Computed values

## Cu2ZnAlTe4 (I-42m), neutral Al-on-Cu antisite (AlCu), 32 atoms/cell
DFT (PBEsol) results
electronic density of states near the Fermi level (within about 0.4 eV): 0.284 states/eV per atom

## Y4N2Te3 (C2/m), (010) surface, 6.1 Å film
r2SCAN meta-GGA results
surface energy σ: 0.95 J/m²

## A15 Nb3Sn, Sb dopant on a Sn site (SbSn), substituted fraction x = 1/8
r2SCAN+rVV10+SOC results
substitution energy: -0.51 eV

## InAl3P2Sb2 (11-20) (R3m), t_film = 10.5 Å
HSE06 hybrid DFT results
computed smallest direct gap: 1.630 eV

## Sc3Zr3MnSb2 (P-62m)
r2SCAN meta-GGA results
total magnetic moment per atom: 0.21 μB per atom

## YGaSe2 (R-3m), neutral Se-on-Ga antisite, 28-atom cell
MS0 results
net magnetic moment of the simulation cell (spin only): 3 Bohr magnetons
maximum spin magnetic moment on a single atom: 1.273 Bohr magnetons

## Rh3Sn (P63/mmc), (10-10) surface, 9.6 Å film
OFR2 results
E_vac − E_F: 4.60 eV

## In2Ga4Te3S3 (Cm)
HSE06+D3(BJ) results
computed VBM–CBM gap: 1.89 eV

## CoPd3 (I4/mmm), (100) surface, 5.7 Å film
HSE06 hybrid DFT results
electronic density of states near the Fermi level (within about 0.2 eV): 0.331 states/eV per atom
spin polarization P close to the Fermi level: -33.51 %
maximum spin magnetic moment on a single atom: 2.634 Bohr magnetons

## ScPd5In2 (I4/mmm)
DFT-LDA results
electronic density of states near the Fermi level (within about 0.4 eV): 0.332 states/eV per atom

## Sn2TiO4 (P42/mbc), Zr dopant on a Sn site (ZrSn), substituted fraction x = 1/8
r2SCAN meta-GGA results
computed largest spacing between adjacent energy levels near the Fermi level: 0.825 eV
computed highest occupied to lowest unoccupied eigenvalue gap: 0.336 eV
measured: Sn2TiO4 (P42/mbc): optical gap 1.5 eV (roughly, the onset of the photovoltage, at an unstated temperature, by surface photovoltage spectroscopy, on a powder)

## CdHg2ZnS4 (11-20) (P3m1), t_film = 6.1 Å
HSEsol results
computed VBM–CBM gap: 2.42 eV